Calculated properties

Compound	Symmetry	System	observed	Functional	Remark	Result
InScO$_{3}$	R32, No. 155	-	-	HSEsol	-	theoretical bandgap 4.2 eV
MgAg$_{6}$Cl$_{8}$	Fm-3m, No. 225	(110) biaxial strain, ε = +0.8%	-	GFN1-xTB (tight binding)	-	strain energy per atom 0.494 meV atom⁻¹; mean in-plane normal stress in the tension-positive convention 0.445 GPa
Hf$_{6}$CoBi$_{2}$	P-62m, No. 189	(0001) biaxial strain, ε = +1.5%	-	GGA-PBE	-	(0001) out-of-plane strain -1.218 %
AuCuSn$_{2}$	P-31m, No. 162	+1.2% axial strain in the [1-100] direction	-	PBE+D3(BJ)	-	DOS within ~0.4 eV of E$_{F}$ 0.352 states/eV per atom; strain energy per atom 0.597 meV atom⁻¹; uniaxial stress (tension positive) 0.685 GPa
SnSi$_{2}$O$_{6}$	C222, No. 21	-	-	GGA-PBEsol	-	conduction-band effective mass 0.62 m_e
As2 I2 Mo1 W1	P-6m2	-	-	rev-vdW-DF2	-	volume 22 Å^3/atom
vacancy-ordered double perovskite potassium hexabromostannate	Fm-3m, No. 225	-	-	GGA-PBEsol	doubtful	hole effective mass (harmonic mean over directions) 1.026 m_e
Mg3ZnS4	Pm-3m	-1.5% biaxial strain in the (001) plane	-	RPBE	-	strain energy per atom 3.933 meV atom⁻¹; mean in-plane normal stress in the tension-positive convention -2.319 GPa
Sc$_{2}$InGaO$_{6}$	R3, No. 146	+2.4% strain along [11-20], no Poisson relaxation	-	MACE-MPA-0 (machine-learned potential)	-	strain energy per atom 5.780 meV atom⁻¹; uniaxial stress (tension positive) 6.450 GPa
Si$_{3}$P$_{4}$	P6$_{3}$/m, No. 176	1 GPa	-	HSE06+D3(BJ)	-	theoretical bandgap 0.6 eV
AuAg$_{3}$	Pmmn, No. 59	+2.4% axial strain in the [010] direction	-	GGA-PBE	-	DOS within ~0.2 eV of E$_{F}$ 0.236 states/eV per atom
CoPt$_{2}$Ni	Pmmm, No. 47	(001) plane strained biaxially by -4.5%, remaining dimensions unchanged	-	GGA-PBEsol	-	mean nearest-neighbour distance 2.526 Å; shortest center-to-vertex distance in the Ni coordination polyhedron 2.529 Å; first-shell Ni bond distance (max.) 2.669 Å
TaVN$_{2}$	P4/mmm, No. 123	-	-	GGA-PBE	doubtful	DOS within ~0.2 eV of E$_{F}$ 0.753 states/eV per atom
SnZnS$_{2}$	R3m, No. 160	(0001) biaxial strain, ε = +1.2%	-	rev-vdW-DF2	-	volume 25 Å^3/atom
InB$_{2}$N$_{3}$	Cmc2$_{1}$, No. 36	(100) biaxial strain, ε = +0.75%	-	PET-OMAD-S (machine-learned potential)	-	lowest Γ-point phonon frequency excluding acoustic modes (imaginary reported as negative) 12.77 1/cm
tetragonal BTO	P4mm, No. 99	-	electron mass 6.5 m_e	AM05	-	conduction-band effective mass 0.60 m_e
8H-silicon carbide	P6$_{3}$mc, No. 186	(0001) biaxial strain, ε = -1.5%	unstrained SiC (8-layer polytype, P63mc): band gap 2.8 eV (optical)	HSE06@PBE	-	theoretical bandgap 2.6 eV
FeAlN2O8	C2	-	-	SevenNet-l3i5 (machine-learned potential)	-	lowest Γ-point phonon frequency excluding acoustic modes (imaginary reported as negative) 103.0 1/cm
ordered ZrGe$_{0.75}$Sn$_{0.25}$	P3m1, No. 156	(0001) biaxial strain, ε = +2.4%	-	GGA-PBEsol	-	volume 22 Å^3/atom
indium nitride (InN)	-	(10-10) plane strained biaxially by -3%, remaining dimensions unchanged	InN (F-43m): highest zone-centre phonon 457 cm⁻¹ (film, Raman scattering)	GGA-PBE	without LO-TO splitting	highest phonon wavenumber at q = 0 (without LO–TO splitting) 582 1/cm
ordered Ge$_{0.25}$Si$_{0.75}$	Pmn2$_{1}$, No. 31	(010) biaxial strain, ε = +3%	-	HSE06@PBE	doubtful: the step to a band edge, which was taken from another method's bands, may not hold here	theoretical minimum direct band gap 0.909 eV
RuCoSi4	R-3m	-	-	MS2	doubtful: it includes the strain energy of another functional's geometry	formation energy from the elements -0.2 eV atom⁻¹
Ga$_{3}$As$_{2}$Sb	Imm2, No. 44	lattice parameters set to In$_{3}$As$_{2}$Sb values	-	HSE	doubtful: the step to a band edge, which was taken from another method's bands, may not hold here	theoretical bandgap 0.0 eV
Ba$_{3}$ZrSn$_{2}$O$_{9}$	P-3m1, No. 164	-	-	GGA-PBE	-	density 6.651 g/cm³; mean nearest-neighbour distance 2.262 Å; lattice parameter along the a axis 5.927 Å; c 7.261 Å; ⟨d$_{NN}$⟩ (Ba site, 12-fold coordination) 2.964 Å
cubic arsenic(III) oxide	-	-	band gap 4.0 eV (senarmontite type)	r2SCAN+D3(BJ)	-	theoretical minimum direct band gap 4.599 eV
KTi2CP	P4mm, tetragonal	-0.75% equibiaxial strain in (110)	-	GGA-PBEsol	-	(110) out-of-plane strain 0.272 %
Sb$_{2}$Se$_{2}$Te	R-3m, No. 166	(0001) biaxial strain, ε = -1%	unstrained Sb2Se2Te (R3m): volume 28.79 Å³/atom (diffraction)	LDA	-	volume 27 Å^3/atom
Hg$_{4}$S$_{2}$SeTe	P3m1, No. 156	-	-	GGA-PBE	doubtful: it includes the strain energy of another functional's geometry	formation energy from the elements -0.1 eV atom⁻¹
V$_{2}$W$_{3}$N$_{5}$	P-6m2, No. 187	-	-	GGA-PBE	-	DOS within ~0.2 eV of E$_{F}$ 0.382 states/eV per atom
HfVN2	P4/mmm	-	-	GGA-PBEsol	-	volume 10 Å^3/atom
HfGeTi$_{2}$O$_{8}$	Pmm2, No. 25	(001) biaxial strain, ε = -3%	-	HSE	-	theoretical bandgap 4.6 eV
ordered Sn$_{0.5}$Si$_{0.5}$O$_{2}$	Pmn2$_{1}$, No. 31	-	-	GGA-PBEsol	-	static relative permittivity 13